Computed values

Er2Mo3Si4 in P21/c, (100) surface | RPBE | adsorption energy of atomic oxygen at the GGA-RPBE level -1.94 eV | adsorption energy of atomic carbon at the GGA-RPBE level 2.11 eV | RPBE adsorption energy of C relative to that of O 4.05 eV
tetragonal Pt-Cu compound Pt₈Cu in #139 | r²SCAN | mass density 20.09 g/cc | energy above the convex hull of competing phases 15 meV per atom | cohesion energy 5.52 eV atom⁻¹ | total DOS at the Fermi energy 1.08 per eV per atom
monoclinic Cu₂Al₂TeSe₃ in #5 | r²SCANh | average volume per atom 23 Å³/atom
tetragonal Cd₅OS₄ in #119 | r²SCAN+D4 | mass density 5.12 g/cc | energy above the convex hull of competing phases 51 meV per atom
monoclinic Ca₂Ge₃O₈ in #12 | r²SCAN+rVV10 | average volume per atom 12 Å³/atom
hexagonal Cr₃GaC₂ (chromium gallium carbide) in #194, (10-10)-oriented surface | r²SCAN (remark: on (10−10), O next to Cr, H to Cr and Ga) | r2SCAN H₂O* dissociation barrier 0.75 eV | r2SCAN E_act for surface dissociation of H₂O (gas-phase initial state) 0.09 eV | r2SCAN energy of H₂O fragments coadsorbed on neighboring sites -0.74 eV | energy of the H₂O dissociation transition state with the r2SCAN functional 0.086 eV
rhombohedral Ta-V-Os compound Ta₂V₃Os(11-23) surface in #166 | r²SCAN | surface energy γ 3.3 J/m2
triclinic K₂Cu₃Ge₅O₁₄ in #2 | r²SCAN+U | mass density 4.37 g/cc | energy above the convex hull of competing phases 16 meV per atom
Na3In2Sb3 in P21/m, no spin | r²SCAN+rVV10 | calculated bandgap energy 0.1 eV
TaNb in Cmmm | r²SCAN+rVV10 | mass density 12.71 g/cc | energy above the convex hull of competing phases 8 meV per atom | cohesion energy 7.55 eV atom⁻¹ | total DOS at the Fermi energy 1.33 per eV per atom
orthorhombic Y-Rh-Ga compound Y₃RhGa₃ in #63, point defect V_Ga[0] | r²SCAN | total magnetic moment change ΔM upon vacancy formation 0.00 Bohr magnetons
cubic Ni₃CuO (nickel copper oxide) in #221 | r²SCAN | average volume per atom 10 Å³/atom
Sc6Se2S3 in C2/m | GGA-PBEsol | shear elastic modulus 43 GPa | Young's modulus E 112 GPa
hexagonal La-Mg-Ag compound LaMg₆Ag₄(11-20) surface in #187 | r²SCAN | surface energy γ 0.9 J/m2
tetragonal MgPd₅S (magnesium palladium sulfide) in #123 | r²SCAN | bulk modulus B_0 149 GPa
monoclinic Sc₄O (scandium oxide) in #10 | r²SCAN | calculated bandgap energy 0.0 eV
tetragonal PbLaO (lead lanthanum oxide) in #129, (102)-oriented surface | RPBE | adsorption energy of atomic hydrogen at the GGA-RPBE level -0.12 eV
AlB31N32 in Imm2 | HSE06+D3 | ΔH_f -1.3 eV atom⁻¹
LaYO2(O2) in Cm | HSE | average volume per atom 14 Å³/atom
orthorhombic Zn₂GaO₂N(100) surface in #36 | r²SCAN+rVV10 | ionization potential 5.8 eV
tetragonal NaAlTe₂ (sodium aluminum telluride) in #140, (110)-oriented surface | the study of adsorption in HSE06+D4 (starting from r²SCAN's structures) | E_ads(H) from HSE06+D4 1.29 eV
anatase titanium(IV) oxide, ion: O, by: vacancy, directions: 3 | r²SCAN (on a learned potential's structures, which DFT didn't relax again where its forces were small, with any size correction from that potential's own relaxations) | 3D O vacancy migration barrier 1.38 eV
triclinic V₈O₁₅ (vanadium oxide) in #2 | r²SCAN+U | average volume per atom 10 Å³/atom [expt.: volume = 9.90 Å³/atom (diffraction)]
orthorhombic Cs₂SiP₂ in #72 | r²SCAN | electronic dielectric permittivity ε_el (r2SCAN meta-GGA) 5.10
tetragonal La₂SnTe (lanthanum tin telluride) in #141 | r²SCAN+rVV10 | ΔH_f -1.4 eV atom⁻¹
triclinic Ba₃Sb₂O₆ in #2 | HSE | calculated bandgap energy 3.8 eV
sulvanite-type copper vanadium telluride | r²SCAN+rVV10 | shear elastic modulus 22 GPa | Young's modulus E 56 GPa
orthorhombic YbFO | r²SCAN | average volume per atom 11 Å³/atom [expt.: volume = 11.01 Å³/atom (diffraction)]
Sr2Sb2O7 in Imma | derived from a search for surface states (r²SCAN) | semilocal E_g(surface)/E_g(bulk) 62 %
ScSbO4 in P2/c | r²SCAN | ΔH_f -2.6 eV atom⁻¹
monoclinic La-U-Ru compound La₂URu₂ in #15 | r²SCAN | mass density 9.50 g/cc | energy above the convex hull of competing phases 4 meV per atom | cohesion energy 5.56 eV atom⁻¹ | total DOS at the Fermi energy 1.00 per eV per atom
triclinic Cu₂ZnSnSe₃S in #1 | r²SCAN | average volume per atom 22 Å³/atom